Simulation summary

* Sb2SeTe2, freestanding sheet: PBE+D3 (remark: doubtful) EA 4.7 eV
* Zn2Cd3S4Te [I-4m2]: PBEsol cell volume per atom 24 Å^3/atom
* AlCo [Pm-3m, #221], cell parameters taken from TiCo: PBE magnetic moment 0.0 μB per atom
* ordered Sr0.5Ca0.5Zr0.5Ti0.5O3 [P-42c, #112]: MACE-MPA-0 (machine-learned potential) formation energy -3.3 eV atom⁻¹
* Nb4SiCN2 [C2/m, #12], +1.5% (001) biaxial strain: PBE mean density of states in a window of roughly ±0.2 eV centred on E_F 0.393 states/eV per atom, E_strained − E_unstrained 6.538 meV per atom, mean in-plane stress (negative in compression) 5.257 GPa
* V2AlC MAX phase [P63/mmc], +2% uniaxial strain along [0001]: r²SCAN a-axis length 2.873 Å, c-axis length 13.38 Å, ρ 4.893 g/cm³, mean distance to the closest neighbouring atom 2.199 Å, distance from vanadium to the closest atom in its first coordination shell 2.012 Å, first-shell V bond distance (max.) 2.012 Å; vs measured: unstrained V2AlC (MAX phase, P63/mmc): a = 2.91, c = 13.1 Å (single crystal), density 4.87 g/cm³ (single crystal, theoretical density from lattice constants)
* CdO [F-43m], -1.5% biaxial strain in the (001) plane: PET-OMat-S (machine-learned potential) (remark: without LO-TO splitting) highest Γ-point phonon frequency 332 cm^-1; vs measured: unstrained CdO (rocksalt, Fm-3m): highest zone-centre phonon 262 cm⁻¹ (infrared measurements)
* trigonal tellurium, ε_biax = -2.4% in the (0001) plane, all other strains zero: PBE+D3(BJ) mean distance to the closest neighbouring atom 2.912 Å, distance from tellurium to the closest atom in its first coordination shell 2.912 Å, first-shell Te bond distance (max.) 2.912 Å